## ordered In0.2Ga0.8As0.4Sb0.6 (space group No. 119)
PET-OMAD-S+D3(BJ) (machine-learned potential) results
volume: 26.3 Å^3/atom

## GaTe, sheet
r²SCAN results
VBM depth below vacuum: 5.50 eV

## TiAl (titanium monoaluminide) (space group No. 187)
r²SCAN results
N(E) within ~0.2 eV of EF: 1.157 states/eV per atom
average band velocity magnitude at EF: 3.192 10⁵ m/s

## Mn3Al intermetallic (space group No. 225)
r²SCAN results
remark: not the ground state
N(E) within ~0.2 eV of EF: 0.677 states/eV per atom
average band velocity magnitude at EF: 2.425 10⁵ m/s
spin polarization P close to the Fermi level: 47.57 %
maximum local spin moment: 2.842 μ_B

## Al4Ga3As7 (aluminum gallium arsenide) (space group No. 160)
MACE-MPA-0 (machine-learned potential) results
volume: 23.5 Å^3/atom

## PbCd5S2Se4 (space group Cm)
GGA-PBE results
calculated bandgap energy: 0.79 eV

## WTiSi (space group Cmcm)
MACE-MPA-0 (machine-learned potential) results
formation enthalpy: -0.17 eV atom⁻¹

## Hg6S2Se3Te (space group No. 156), under biaxial strain of -2% in the (0001) plane
HSE results
calculated bandgap energy: 0.00 eV

## antifluorite Rb2O (space group Fm-3m)
LAK results
remark: without LO-TO splitting
top zone-centre optical mode: 186 cm⁻¹

## TaVO5 (tantalum vanadium oxide) (space group No. 11), at a pressure of 10 GPa
GGA-PBEsol results
volume: 12.2 Å^3/atom
experiment: TaVO5 (Pnma) at ambient pressure: volume 16.19 Å³/atom (diffraction)

## ordered Ge0.25Si0.75 (space group No. 115)
GFN1-xTB (tight binding) results
c44: 52.02 GPa
Hill-averaged Poisson ratio: 0.276
estimated Vickers hardness (empirical correlation): 6.459 GPa
polycrystalline P-wave velocity: 6.913 km s⁻¹
transverse acoustic velocity vT in polycrystalline form: 3.849 km s⁻¹
elastic-constant Debye temperature TD: 451.6 K

## TiNbGe2 (titanium niobium germanide) (space group No. 38), (100)-plane biaxial strain: +1.5%, cell clamped out of plane
r2SCAN+SOC results
N(EF): 0.438 states/eV per atom
average band velocity magnitude at EF: 5.897 10⁵ m/s

## PbZrSe3 (lead zirconium selenide) (space group No. 99)
GGA-PBE results
volume: 31.6 Å^3/atom

## BiSb3Se4Te2 (space group No. 6), (001)-plane biaxial strain: +3%, cell clamped out of plane
PBE+D3(BJ) results
mean nearest-neighbour distance: 2.863 angstrom
minimum first-shell coordination distance d_min of Se: 2.724 angstrom
longest Se bond length in the first coordination shell: 2.999 angstrom

## CuRu2P2I2 (space group No. 216), +1% [111] uniaxial strain, lateral dimensions fixed
RPBE results
N(E) within ~0.4 eV of EF: 0.439 states/eV per atom

## CoPt2NiSi2 (cobalt platinum nickel silicide) (space group No. 160), at a pressure of 12 GPa
GGA-PBEsol results
volume: 13.4 Å^3/atom